Formula; Space group; System; Functional; Result; observed
Zr2LiON2; I4/mmm; spin-orbit: if heavy; r2SCAN; "electrical resistivity due to phonon scattering at 300 K in the direction of highest conductivity (r²SCAN plus any spin-orbit coupling correction) 22.29 μΩ·cm; resistivity anisotropy ρ_max/ρ_min (r2SCAN, with any spin-orbit correction) 3.13; phonon-limited resistivity at 77 K from the Ziman formula (r2SCAN, including any spin-orbit correction) 2.56 μΩ·cm; relative temperature coefficient of the electron-phonon resistivity, d(ln ρ)/dT, at 300 K 0.434 % per K; r2SCAN Drude scattering time τ of electrons at 300 K, including any SOC correction 6.3 fs; unscreened free-carrier plasma energy (r2SCAN meta-GGA, any SOC correction included) 5.20 eV"; -
V2Sc3YB12; P6/mmm; spin-orbit: if heavy; r2SCAN; "electrical resistivity due to phonon scattering at 300 K in the direction of highest conductivity (r²SCAN plus any spin-orbit coupling correction) 17.60 μΩ·cm; resistivity anisotropy ρ_max/ρ_min (r2SCAN, with any spin-orbit correction) 2.52; Ziman resistivity ρe-ph at T = 77 K 1.09 μΩ·cm; (1/ρ)(dρ/dT) of the phonon-limited resistivity at 300 K in r2SCAN with any SOC correction 0.511 % per K; r2SCAN Drude scattering time τ of electrons at 300 K, including any SOC correction 20.2 fs; unscreened free-carrier plasma energy (r2SCAN meta-GGA, any SOC correction included) 3.32 eV"; -
NiZnAs; F-43m; spin-orbit: if heavy; r2SCAN; "electrical resistivity due to phonon scattering at 300 K in the direction of highest conductivity (r²SCAN plus any spin-orbit coupling correction) 19.00 μΩ·cm; resistivity anisotropy ρ_max/ρ_min (r2SCAN, with any spin-orbit correction) 1.00; phonon-limited resistivity at 77 K from the Ziman formula (r2SCAN, including any spin-orbit correction) 3.54 μΩ·cm; (1/ρ)(dρ/dT) of the phonon-limited resistivity at 300 K in r2SCAN with any SOC correction 0.353 % per K; r2SCAN Drude scattering time τ of electrons at 300 K, including any SOC correction 6.5 fs; unscreened free-carrier plasma energy (r2SCAN meta-GGA, any SOC correction included) 6.30 eV"; -
Ca3N; R-3c; spin-orbit: if heavy; r2SCAN; "electrical resistivity due to phonon scattering at 300 K in the direction of highest conductivity (r²SCAN plus any spin-orbit coupling correction) 6.73 μΩ·cm; resistivity anisotropy ρ_max/ρ_min (r2SCAN, with any spin-orbit correction) 4.38; Ziman resistivity ρe-ph at T = 77 K 2.07 μΩ·cm; (1/ρ)(dρ/dT) of the phonon-limited resistivity at 300 K in r2SCAN with any SOC correction 0.378 % per K; r2SCAN Drude scattering time τ of electrons at 300 K, including any SOC correction 36.0 fs; unscreened free-carrier plasma energy (r2SCAN meta-GGA, any SOC correction included) 3.13 eV"; -
Nb2SiS; P-6m2; spin-orbit: if heavy; r2SCAN; "electrical resistivity due to phonon scattering at 300 K in the direction of highest conductivity (r²SCAN plus any spin-orbit coupling correction) 18.99 μΩ·cm; resistivity anisotropy ρ_max/ρ_min (r2SCAN, with any spin-orbit correction) 3.78; phonon-limited resistivity at 77 K from the Ziman formula (r2SCAN, including any spin-orbit correction) 4.20 μΩ·cm; (1/ρ)(dρ/dT) of the phonon-limited resistivity at 300 K in r2SCAN with any SOC correction 0.398 % per K; r2SCAN Drude scattering time τ of electrons at 300 K, including any SOC correction 23.6 fs; unscreened free-carrier plasma energy (r2SCAN meta-GGA, any SOC correction included) 2.36 eV"; -
Al5Pd4La2; Fmmm; -; r2SCAN; electrical resistivity due to phonon scattering at 300 K in the direction of highest conductivity (r²SCAN plus any spin-orbit coupling correction) 26.73 μΩ·cm; -
Zr2Al5Si; P-4m2; spin-orbit: if heavy; r2SCAN; "electrical resistivity due to phonon scattering at 300 K in the direction of highest conductivity (r²SCAN plus any spin-orbit coupling correction) 12.99 μΩ·cm; resistivity anisotropy ρ_max/ρ_min (r2SCAN, with any spin-orbit correction) 1.76; phonon-limited resistivity at 77 K from the Ziman formula (r2SCAN, including any spin-orbit correction) 1.38 μΩ·cm; (1/ρ)(dρ/dT) of the phonon-limited resistivity at 300 K in r2SCAN with any SOC correction 0.402 % per K; r2SCAN Drude scattering time τ of electrons at 300 K, including any SOC correction 27.2 fs; plasma energy ħω_p (r2SCAN) 3.44 eV"; -
NbVZn4Ga2; P4/mmm; spin-orbit: if heavy; r2SCAN; "electrical resistivity due to phonon scattering at 300 K in the direction of highest conductivity (r²SCAN plus any spin-orbit coupling correction) 8.27 μΩ·cm; resistivity anisotropy ρ_max/ρ_min (r2SCAN, with any spin-orbit correction) 1.18; phonon-limited resistivity at 77 K from the Ziman formula (r2SCAN, including any spin-orbit correction) 0.98 μΩ·cm; (1/ρ)(dρ/dT) of the phonon-limited resistivity at 300 K in r2SCAN with any SOC correction 0.381 % per K; r2SCAN Drude scattering time τ of electrons at 300 K, including any SOC correction 28.9 fs; unscreened free-carrier plasma energy (r2SCAN meta-GGA, any SOC correction included) 4.41 eV"; -
VScB4; P6/mmm; spin-orbit: if heavy; r2SCAN; "electrical resistivity due to phonon scattering at 300 K in the direction of highest conductivity (r²SCAN plus any spin-orbit coupling correction) 8.88 μΩ·cm; resistivity anisotropy ρ_max/ρ_min (r2SCAN, with any spin-orbit correction) 2.15; phonon-limited resistivity at 77 K from the Ziman formula (r2SCAN, including any spin-orbit correction) 0.35 μΩ·cm; relative temperature coefficient of the electron-phonon resistivity, d(ln ρ)/dT, at 300 K 0.546 % per K; r2SCAN Drude scattering time τ of electrons at 300 K, including any SOC correction 29.6 fs; unscreened free-carrier plasma energy (r2SCAN meta-GGA, any SOC correction included) 3.91 eV"; -
MgCa2N; R-3m; -; r2SCAN; "electrical resistivity due to phonon scattering at 300 K in the direction of highest conductivity (r²SCAN plus any spin-orbit coupling correction) 13.09 μΩ·cm; phonon-limited resistivity–density product at 300 K 40.1 μΩ cm g/cm³"; -
YCa2Sr6O9; R-3; -; r2SCAN; electrical resistivity due to phonon scattering at 300 K in the direction of highest conductivity (r²SCAN plus any spin-orbit coupling correction) 32.52 μΩ·cm; -
C54 TiSi2; Fddd; spin-orbit: if heavy; r2SCAN; "electrical resistivity due to phonon scattering at 300 K in the direction of highest conductivity (r²SCAN plus any spin-orbit coupling correction) 10.33 μΩ·cm; resistivity anisotropy ρ_max/ρ_min (r2SCAN, with any spin-orbit correction) 1.13; phonon-limited resistivity at 77 K from the Ziman formula (r2SCAN, including any spin-orbit correction) 0.73 μΩ·cm; (1/ρ)(dρ/dT) of the phonon-limited resistivity at 300 K in r2SCAN with any SOC correction 0.424 % per K; Drude relaxation time at 300 K 15.5 fs; plasma energy ħω_p (r2SCAN) 5.32 eV"; plasma energy = 4.2 eV (Drude fit to optical constants)
Sc3B3N; P-3m1; spin-orbit: if heavy; r2SCAN; "electrical resistivity due to phonon scattering at 300 K in the direction of highest conductivity (r²SCAN plus any spin-orbit coupling correction) 12.73 μΩ·cm; resistivity anisotropy ρ_max/ρ_min (r2SCAN, with any spin-orbit correction) 10.64; phonon-limited resistivity at 77 K from the Ziman formula (r2SCAN, including any spin-orbit correction) 0.54 μΩ·cm; (1/ρ)(dρ/dT) of the phonon-limited resistivity at 300 K in r2SCAN with any SOC correction 0.524 % per K; Drude relaxation time at 300 K 22.5 fs; plasma energy ħω_p (r2SCAN) 3.45 eV"; -
YCuZn12; Fm-3c; spin-orbit: if heavy; r2SCAN; "electrical resistivity due to phonon scattering at 300 K in the direction of highest conductivity (r²SCAN plus any spin-orbit coupling correction) 16.95 μΩ·cm; resistivity anisotropy ρ_max/ρ_min (r2SCAN, with any spin-orbit correction) 1.00; phonon-limited resistivity at 77 K from the Ziman formula (r2SCAN, including any spin-orbit correction) 3.04 μΩ·cm; (1/ρ)(dρ/dT) of the phonon-limited resistivity at 300 K in r2SCAN with any SOC correction 0.354 % per K; r2SCAN Drude scattering time τ of electrons at 300 K, including any SOC correction 22.4 fs; unscreened free-carrier plasma energy (r2SCAN meta-GGA, any SOC correction included) 3.59 eV"; -
CoRhGa6; Cmmm; spin-orbit: if heavy; r2SCAN; "electrical resistivity due to phonon scattering at 300 K in the direction of highest conductivity (r²SCAN plus any spin-orbit coupling correction) 118.57 μΩ·cm; resistivity anisotropy ρ_max/ρ_min (r2SCAN, with any spin-orbit correction) 1.54; phonon-limited resistivity at 77 K from the Ziman formula (r2SCAN, including any spin-orbit correction) 31.49 μΩ·cm; (1/ρ)(dρ/dT) of the phonon-limited resistivity at 300 K in r2SCAN with any SOC correction 0.347 % per K; r2SCAN Drude scattering time τ of electrons at 300 K, including any SOC correction 5.6 fs; plasma energy ħω_p (r2SCAN) 2.40 eV"; -
MnP-type NiGe; -; spin-orbit: if heavy; r2SCAN; "electrical resistivity due to phonon scattering at 300 K in the direction of highest conductivity (r²SCAN plus any spin-orbit coupling correction) 9.61 μΩ·cm; resistivity anisotropy ρ_max/ρ_min (r2SCAN, with any spin-orbit correction) 1.25; phonon-limited resistivity at 77 K from the Ziman formula (r2SCAN, including any spin-orbit correction) 1.59 μΩ·cm; (1/ρ)(dρ/dT) of the phonon-limited resistivity at 300 K in r2SCAN with any SOC correction 0.366 % per K; Drude relaxation time at 300 K 17.2 fs; plasma energy ħω_p (r2SCAN) 5.12 eV"; -
BeTiGe; P6_3/mmc; spin-orbit: if heavy; r2SCAN; "electrical resistivity due to phonon scattering at 300 K in the direction of highest conductivity (r²SCAN plus any spin-orbit coupling correction) 16.58 μΩ·cm; resistivity anisotropy ρ_max/ρ_min (r2SCAN, with any spin-orbit correction) 1.18; phonon-limited resistivity at 77 K from the Ziman formula (r2SCAN, including any spin-orbit correction) 1.71 μΩ·cm; (1/ρ)(dρ/dT) of the phonon-limited resistivity at 300 K in r2SCAN with any SOC correction 0.413 % per K; r2SCAN Drude scattering time τ of electrons at 300 K, including any SOC correction 33.1 fs; unscreened free-carrier plasma energy (r2SCAN meta-GGA, any SOC correction included) 2.83 eV"; -
Y2N; R-3m; spin-orbit: if heavy; r2SCAN; "electrical resistivity due to phonon scattering at 300 K in the direction of highest conductivity (r²SCAN plus any spin-orbit coupling correction) 34.68 μΩ·cm; resistivity anisotropy ρ_max/ρ_min (r2SCAN, with any spin-orbit correction) 3.51; phonon-limited resistivity at 77 K from the Ziman formula (r2SCAN, including any spin-orbit correction) 5.23 μΩ·cm; (1/ρ)(dρ/dT) of the phonon-limited resistivity at 300 K in r2SCAN with any SOC correction 0.393 % per K; Drude relaxation time at 300 K 9.1 fs; plasma energy ħω_p (r2SCAN) 3.43 eV"; -
BeZr6B11; P-62m; spin-orbit: if heavy; r2SCAN; "electrical resistivity due to phonon scattering at 300 K in the direction of highest conductivity (r²SCAN plus any spin-orbit coupling correction) 6.51 μΩ·cm; resistivity anisotropy ρ_max/ρ_min (r2SCAN, with any spin-orbit correction) 1.29; phonon-limited resistivity at 77 K from the Ziman formula (r2SCAN, including any spin-orbit correction) 0.36 μΩ·cm; relative temperature coefficient of the electron-phonon resistivity, d(ln ρ)/dT, at 300 K 0.503 % per K; r2SCAN Drude scattering time τ of electrons at 300 K, including any SOC correction 39.4 fs; unscreened free-carrier plasma energy (r2SCAN meta-GGA, any SOC correction included) 4.20 eV"; -
Sc2SiBSe; P-6m2; spin-orbit: if heavy; r2SCAN; "electrical resistivity due to phonon scattering at 300 K in the direction of highest conductivity (r²SCAN plus any spin-orbit coupling correction) 13.81 μΩ·cm; resistivity anisotropy ρ_max/ρ_min (r2SCAN, with any spin-orbit correction) 10.69; Ziman resistivity ρe-ph at T = 77 K 1.47 μΩ·cm; (1/ρ)(dρ/dT) of the phonon-limited resistivity at 300 K in r2SCAN with any SOC correction 0.435 % per K; r2SCAN Drude scattering time τ of electrons at 300 K, including any SOC correction 15.5 fs; unscreened free-carrier plasma energy (r2SCAN meta-GGA, any SOC correction included) 3.99 eV"; -
Sc2B2O; R-3m; spin-orbit: if heavy; r2SCAN; "electrical resistivity due to phonon scattering at 300 K in the direction of highest conductivity (r²SCAN plus any spin-orbit coupling correction) 14.48 μΩ·cm; resistivity anisotropy ρ_max/ρ_min (r2SCAN, with any spin-orbit correction) 1.24; phonon-limited resistivity at 77 K from the Ziman formula (r2SCAN, including any spin-orbit correction) 0.48 μΩ·cm; relative temperature coefficient of the electron-phonon resistivity, d(ln ρ)/dT, at 300 K 0.515 % per K; r2SCAN Drude scattering time τ of electrons at 300 K, including any SOC correction 16.4 fs; unscreened free-carrier plasma energy (r2SCAN meta-GGA, any SOC correction included) 4.23 eV"; -
Ti2GeN; P63/mmc; -; r2SCAN; electrical resistivity due to phonon scattering at 300 K in the direction of highest conductivity (r²SCAN plus any spin-orbit coupling correction) 15.28 μΩ·cm; -
LiPdBe2; Fm-3m; spin-orbit: if heavy; r2SCAN; "electrical resistivity due to phonon scattering at 300 K in the direction of highest conductivity (r²SCAN plus any spin-orbit coupling correction) 10.76 μΩ·cm; resistivity anisotropy ρ_max/ρ_min (r2SCAN, with any spin-orbit correction) 1.00; phonon-limited resistivity at 77 K from the Ziman formula (r2SCAN, including any spin-orbit correction) 1.52 μΩ·cm; relative temperature coefficient of the electron-phonon resistivity, d(ln ρ)/dT, at 300 K 0.393 % per K; r2SCAN Drude scattering time τ of electrons at 300 K, including any SOC correction 5.9 fs; unscreened free-carrier plasma energy (r2SCAN meta-GGA, any SOC correction included) 8.79 eV"; -
Sc3N2S; P63/mmc; spin-orbit: if heavy; r2SCAN; "electrical resistivity due to phonon scattering at 300 K in the direction of highest conductivity (r²SCAN plus any spin-orbit coupling correction) 11.86 μΩ·cm; resistivity anisotropy ρ_max/ρ_min (r2SCAN, with any spin-orbit correction) 33.28; phonon-limited resistivity at 77 K from the Ziman formula (r2SCAN, including any spin-orbit correction) 0.67 μΩ·cm; (1/ρ)(dρ/dT) of the phonon-limited resistivity at 300 K in r2SCAN with any SOC correction 0.481 % per K; r2SCAN Drude scattering time τ of electrons at 300 K, including any SOC correction 22.9 fs; plasma energy ħω_p (r2SCAN) 3.49 eV"; -